Zn₆Te₅O (P31m) / PET-MAD-S 1.6 (machine-learned potential) / polycrystalline transverse sound velocity: 2.122 km/s / Debye temperature from elastic constants: 241.8 K
Cu₂Sc₂S₂TeSe (Cm) / PBEsol / polycrystalline transverse sound velocity: 2.518 km/s / Debye temperature from elastic constants: 308.0 K / hole conductivity effective mass (directional harmonic mean): 0.269 m_0
Ni₂MnPt₆Fe₃ (C2/m) / MACE-MPA-0 (machine-learned potential) (remark: not the ground state) / polycrystalline transverse sound velocity: 2.300 km/s / Debye temperature from elastic constants: 318.4 K
RhAlF₆ (R3̄) / PBEsol / polycrystalline transverse sound velocity: 3.236 km/s / Debye temperature from elastic constants: 473.0 K
AuAg₃Ba₄Sb₄ (C2) / PET-MAD-S 1.6 (machine-learned potential) / polycrystalline transverse sound velocity: 1.953 km/s / Debye temperature from elastic constants: 203.7 K
SnCuLiMgS₄ (I4̄) / MACE-MPA-0 (machine-learned potential) / polycrystalline transverse sound velocity: 2.479 km/s / Debye temperature from elastic constants: 296.0 K
Be₃Hg₂MgS₆ (Cm) / PBEsol / polycrystalline transverse sound velocity: 2.569 km/s / Debye temperature from elastic constants: 323.1 K
RaBaTe₆ (P4̄) / PET-MAD-S 1.6 (machine-learned potential) / polycrystalline transverse sound velocity: 1.546 km/s / Debye temperature from elastic constants: 152.8 K
Al₂ZrB₆ (R3̄m) / PET-OMAD-S (machine-learned potential) / polycrystalline transverse sound velocity: 5.776 km/s / Debye temperature from elastic constants: 907.0 K
K₄Fr₂I₄BrCl (Cm) / PBEsol / polycrystalline transverse sound velocity: 1.226 km/s / Debye temperature from elastic constants: 115.2 K
Cs2Y2MgZnSe6 (Amm2) / PET-OMAD-S (machine-learned potential) / polycrystalline transverse sound velocity: 1.781 km/s / Debye temperature from elastic constants: 189.8 K
Co₃Pt₂ (R3̄m) / r2SCAN / polycrystalline transverse sound velocity: 2.709 km/s / Debye temperature from elastic constants: 384.0 K
YAsO₃ (R3m) / LDA / polycrystalline transverse sound velocity: 2.289 km/s / Debye temperature from elastic constants: 302.1 K
Ir₂NiCo₉ (P6̄2m) / MACE-MPA-0 (machine-learned potential) / polycrystalline transverse sound velocity: 3.028 km/s / Debye temperature from elastic constants: 443.8 K
CuV₃ (Cmmm) / r2SCAN / polycrystalline transverse sound velocity: 2.921 km/s / Debye temperature from elastic constants: 418.1 K
IrRu3 (P63/mmc) / r2SCAN / polycrystalline transverse sound velocity: 3.708 km/s / Debye temperature from elastic constants: 512.3 K
Pd4SO3 (I-42m) / PET-OMAD-S (machine-learned potential) / polycrystalline transverse sound velocity: 1.958 km/s / Debye temperature from elastic constants: 276.7 K
GaInCu₂Se₂S₂ (Fmm2) / PBEsol / polycrystalline transverse sound velocity: 2.319 km/s / Debye temperature from elastic constants: 280.5 K
cubic Al₃Ti / r2SCAN / polycrystalline transverse sound velocity: 4.797 km/s / Debye temperature from elastic constants: 634.4 K; vs experimental value: Al3Ti (I4/mmm): Debye temperature 681 K (single crystal, 295 K, from elastic constants, ultrasonic velocities)
HfRbCsCl₆ (F4̄3m) / MACE-MPA-0 (machine-learned potential) / polycrystalline transverse sound velocity: 1.236 km/s / Debye temperature from elastic constants: 127.2 K
Rb2Pt3Te4 (Fmmm) / PBEsol / polycrystalline transverse sound velocity: 0.958 km/s / Debye temperature from elastic constants: 101.9 K
Cu₂MgSiS₂Se₂ (Fmm2) / PBEsol / polycrystalline transverse sound velocity: 2.530 km/s / Debye temperature from elastic constants: 312.5 K
Ag₂ZnLu₃Li₃ (P6̄) / SevenNet-l3i5 (machine-learned potential) / polycrystalline transverse sound velocity: 1.512 km/s / Debye temperature from elastic constants: 184.8 K
open-framework Si (Si24) (Cmcm) / PBEsol / polycrystalline transverse sound velocity: 4.638 km/s / Debye temperature from elastic constants: 551.3 K; vs experimental value: Si (Fd-3m): transverse speed of sound 5.33 km/s; Si (phase not stated): Debye temperature 645 K (low temperature limit)